crystal; space group; case; functional; remark; calculated bandgap energy [eV]; experiment
HfNb₂Si₆; C222; -; LAK; -; 0.00; -
half-Heusler ScNiSb; F-43m; -; hybrid DFT (HSE06); -; 0.41; band gap = 0.38 eV (Arrhenius fit of resistivity)
AlInAu₂Sb₄; P222; -; DFT (r2SCAN); -; 0.00; -
hexagonal InGaO3; P63/mmc; at 3 GPa; HSE06@PBE; -; 3.27; InGaO3 (β-Ga2O3 type, C2/m) at ambient pressure: band gap = 3.3 eV (approximate)
MoCrS₂Se₂; P3m1; +2.4% biaxial strain in the (0001) plane, other dimensions held; vdW-DF-C09; -; 0.00; -
La₃ScO₆; R3̄; -; hybrid DFT (HSE06); -; 5.62; -
copper indium telluride; R3m; +1.6% biaxial strain in the (0001) plane, other dimensions held; DFT (PBEsol); -; 0.00; unstrained CuInTe2 (I-42d): band gap = 0.95 eV
hafnium nitride chloride; R3̄m; -; PBEsol0; -; 3.90; band gap = 3.5 eV (β, indirect, approximate)
platinum diselenide; -; two-dimensional (2D) nanosheet; hybrid DFT (HSE06); -; 1.95; -
SnGe5Si2; R3m; +0.75% biaxial strain in the (0001) plane; DFT (PBE); -; 0.00; -
Be2BiI; P3m1; -; RPBE+D3; doubtful: the gap is so narrow that the bands may be crossed or inverted; 0.11; -
Ru₂Cl₅Br; Amm2; +1.5% biaxial strain in the (001) plane; PBE+D3(BJ); -; 0.00; -
Ge₅Si₇; Pmm2; -; DFT (r2SCAN); -; 0.65; -
Ti₅Al₂C₃; R3̄m; +1.5% biaxial strain in the (0001) plane; DFT (PBEsol); -; 0.00; -
boron nitride; -; two-dimensional (2D) nanosheet; hybrid DFT (HSE06); -; 5.62; -
1T-rhodium ditelluride; -; -; vdW-DF2; doubtful: it relaxed to a cell whose proportions differ from the given one's by over 8%; 0.00; RhTe2 (phase not stated): band gap = 0 eV (a metal, no gap)